First-principles data

1. Mn2AgSnSe4 (space group I-42m): PBEsol mean atomic volume 25.5 Å³ per atom
2. VMnIrCo (space group Pmmm): N12 DOS within ~0.2 eV of EF 0.957 states/eV per atom, average Fermi velocity 3.602 10⁵ m/s, spin polarisation near the Fermi level -13.56 %, highest spin magnetic moment among all atomic sites 1.602 μB
3. AlIn3N3Sb (space group Pm), on the lattice of Ga3AlN3Sb: HSE06 calculated electronic band gap 0.00 eV
4. GeRu4Si (space group Pmc2_1): PBEsol Debye temperature ΘD from the average sound velocity 449.1 K
5. Na2ThP2 (space group P-3m1): r2SCAN enthalpy of formation -1.05 eV per atom
6. AuNb8Ni3 (space group C2/m): r2SCAN Debye temperature ΘD from the average sound velocity 357.9 K
7. MgZrRuRh (space group P-42m): r2SCAN mean atomic volume 16.1 Å³ per atom
8. Chevrel-phase Mo3S4, -1.5% uniaxial strain along [1-100]: non-SCC DFTB+LJ (tight binding) total energy per atom referenced to zero strain 1.481 meV/atom, uniaxial stress (tension positive) -1.465 GPa
9. HfPd9Sn2 (space group P4/mmm): HISS DOS within ~0.4 eV of EF 0.168 states/eV per atom
10. LaFeO3 (space group R-3c), spins up-up-down-down: HSE06 highest spin magnetic moment among all atomic sites 3.923 μB [lab value: LaFeO3 (Pnma): ordered moment = 4.65 μB (for Fe, 43 K, neutron powder diffraction)]
11. laitakarite (Bi4Se3), +2% biaxial strain in the (10-10) plane, other dimensions held: HSE06+D3(BJ) total energy per atom referenced to zero strain 7.420 meV/atom, mean in-plane stress σ∥ (positive = tensile) 1.940 GPa
12. F6Fr2Ni (space group Fm-3m), +1.5% biaxial strain in the (001) plane: HSE06 calculated lowest direct band-gap energy E_dir 4.585 eV